First-principles data

Crystal & Symmetry & lab value & Theory & Bulk modulus B0 [GPa] \\
\hline
chalcopyrite AgInTe2 & - & bulk modulus = 34.01 GPa (powder) & PET-OMat-S (machine-learned potential) & 36 \\
tetragonal C2 Nb1 W1 & P4/mmm & - & PBEsol & 356 \\
Hf3ZrMo2N6 & R3 & - & SevenNet-0 (machine-learned potential) & 247 \\
trigonal Co1 Cu1 Sn2 & P-3m1 & - & PBEsol & 115 \\
cubic O6 Sr2 Ta1 Ti1 & Fm-3m & - & SevenNet-0 (machine-learned potential) & 163 \\
tetragonal Al1 Cu1 Ti2 & P4/mmm & - & EAM (force field) & 84 \\
trigonal N3 Sc2 Y1 & P-3m1 & - & PBE & 181 \\
trigonal C3 Hf1 Ta2 & P-3m1 & - & PBE & 298 \\
monoclinic As1 Nb1 P1 Ta1 & Pc & - & PET-OMat-S (machine-learned potential) & 181 \\
TaNb4N5 & Amm2 & - & PET-OMAD-S (machine-learned potential) & 300 \\
In3Ga3Sb5P & P31m & - & PET-OMat-S+D3(BJ) (machine-learned potential) & 47 \\
monoclinic Cs4 P3 Sb3 & Cm & - & PET-OMat-S (machine-learned potential) & 9 \\
orthorhombic Ni3 Pd1 & Pmmm & - & MACE-MPA-0 (machine-learned potential) & 189 \\
rhombohedral S1 Se2 Te2 Zn5 & R3m & - & Stillinger-Weber (force field) & 86 \\
NaBiTiSnO6 & R3 & - & MACE-MPA-0 (machine-learned potential) & 124 \\
luzonite-type InGa3P4 & - & - & PBE & 71 \\